| Compound | Symmetry | System | Theory | V/N [A^3/atom] | measured |
|---|---|---|---|---|---|
| TiO2-II | Pbcn, #60 | under biaxial strain of -1.5% in the (010) plane | Buckingham (force field) | 9.8 | unstrained TiO2 (P42/mnm): volume = 10.39 Å³/atom (diffraction) |
| In2AsSb | P3m1 | - | PBEsol | 31.1 | - |
| GeTaCSn | Pmm2 | - | PBE | 20.0 | - |
| CrTeO4F | C2/c, #15 | - | PBE+U | 14.7 | - |
| Pb3SnTi2O9 | Pmm2 | +1.2% biaxial strain in the (010) plane | PBE | 14.8 | - |
| TaNbO5 | Pmm2 | - | PBE | 14.2 | - |
| trigonal Se | P3_221, #154 | - | r²SCAN+D3(BJ) | 27.0 | volume = 27.26 Å³/atom (diffraction) |
| Td-IrTaTe4 | - | under biaxial strain of +2% in the (001) plane | r²SCAN+D3(BJ) | 26.9 | - |
| AlB3As4 | P-6m2, #187 | - | LDA | 19.6 | - |
| AlGaNP | P3m1, #156 | - | LDA | 14.8 | - |
| AlNi2 | P-3m1, #164 | - | LDA | 10.8 | - |
| MnBaSb2 | I4/mmm, #139 | - | r²SCAN | 31.0 | volume = 31.22 Å³/atom (diffraction) |